crystal & symmetry & measured & functional & average volume per atom [Å³/atom] \\
\hline
Ti3Fe4Zn & No. 229 & - & DFT-r2SCAN & 13.4 \\
Na3Pb2Cl7 & No. 8 & - & DFT-PBEsol & 24.9 \\
NaCd4P3 & No. 166 & - & DFT-r2SCAN & 22.8 \\
RhPS & No. 146 & - & DFT-r2SCAN & 15.2 \\
ordered Cs0.5Li0.5F & No. 15 & volume = 17.88 Å³/atom (diffraction) & DFT-r2SCAN & 17.7 \\
Sr2NiCu & No. 194 & - & DFT-r2SCAN & 29.9 \\
BaAuP & No. 198 & - & r2SCAN+rVV10 & 25.5 \\
Mg4Cd2In2Te & No. 164 & - & DFT-r2SCAN & 24.2 \\
K2AgPBr6 & No. 225 & - & r2SCAN+rVV10 & 29.7 \\
CaRe2O8 & C2/m & - & DFT-r2SCAN & 18.6 \\
SbTe & No. 225 & - & DFT-r2SCAN & 31.3 \\
SrSi2 & No. 191 & SrSi2 (P4132): volume = 23.26 Å³/atom (diffraction) & DFT-PBE & 23.0 \\